{"compound": "Ca4Bi2S", "space_group": "No. 139", "method": "HSE06", "calculated band gap [eV]": 1.13}
{"compound": "hexagonal gadolinium chloride", "method": "HSE06", "calculated band gap [eV]": 5.28}
{"compound": "K2CaCeO4", "space_group": "No. 10", "method": "HSE06", "calculated band gap [eV]": 4.12}
{"compound": "Tl2SrNpS4", "space_group": "No. 10", "method": "HSE06", "calculated band gap [eV]": 1.36}
{"compound": "Y2Co14B", "space_group": "P42/mnm", "method": "r2SCAN", "calculated band gap [eV]": 0.00}
{"compound": "strontium hexafluorosilicate", "space_group": "No. 166", "method": "GW (G₀W₀@r2SCAN)", "calculated band gap [eV]": 12.84}
{"compound": "AgTa3S6", "space_group": "No. 193", "method": "HSE06", "calculated band gap [eV]": 0.00}
{"compound": "BaV13O18", "space_group": "No. 1", "method": "HSE06", "calculated band gap [eV]": 1.43}
{"compound": "PrYbSe3", "space_group": "No. 63", "method": "r2SCAN+rVV10", "remark": "4f levels left out", "calculated band gap [eV]": 0.00}
{"compound": "ScAlSn", "space_group": "No. 63", "method": "r2SCAN", "calculated band gap [eV]": 0.00}
{"compound": "pseudobrookite ferric titanate", "method": "GW (G₀W₀@r2SCAN)", "calculated band gap [eV]": 2.85, "experiment": "band gap = 2.18 eV"}
{"compound": "Zr2Ni4AlSi3", "space_group": "No. 115", "method": "r2SCAN", "calculated band gap [eV]": 0.00}
{"compound": "Sr3Pd2Sn3", "space_group": "No. 63", "method": "r2SCAN", "calculated band gap [eV]": 0.00}
{"compound": "α-bismuth monobromide", "method": "HSE06", "calculated band gap [eV]": 1.01, "experiment": "band gap = 0.26 eV (4.2 K, scanning tunnelling spectroscopy away from step edges)"}
{"compound": "Sc2FeCo2", "space_group": "No. 71", "method": "r2SCAN", "calculated band gap [eV]": 0.00}
{"compound": "RbNaIrCl6", "space_group": "No. 149", "method": "HSE06", "calculated band gap [eV]": 1.41}
{"compound": "CsBaNbO4", "space_group": "P21/m", "method": "HSE06", "calculated band gap [eV]": 5.92}
{"compound": "Ag2TiF7", "space_group": "C2/c", "method": "HSE06", "calculated band gap [eV]": 0.92}
{"compound": "NiPd14Sb", "space_group": "Amm2", "method": "r2SCAN", "calculated band gap [eV]": 0.00}
{"compound": "Cs2LiScCl6", "space_group": "No. 225", "method": "HSE06", "calculated band gap [eV]": 5.38}
{"compound": "Tl5I4Cl", "space_group": "I4", "method": "HSE06", "calculated band gap [eV]": 2.69}
{"compound": "LaBS3", "space_group": "No. 33", "method": "HSE06", "calculated band gap [eV]": 3.47, "experiment": "band gap = 2.9 eV (powder, diffuse reflectance)"}
{"compound": "CaSiSe3", "space_group": "No. 14", "method": "r2SCAN+rVV10", "calculated band gap [eV]": 2.22}
{"compound": "Zr4InAlC2", "space_group": "No. 187", "method": "r2SCAN", "calculated band gap [eV]": 0.00}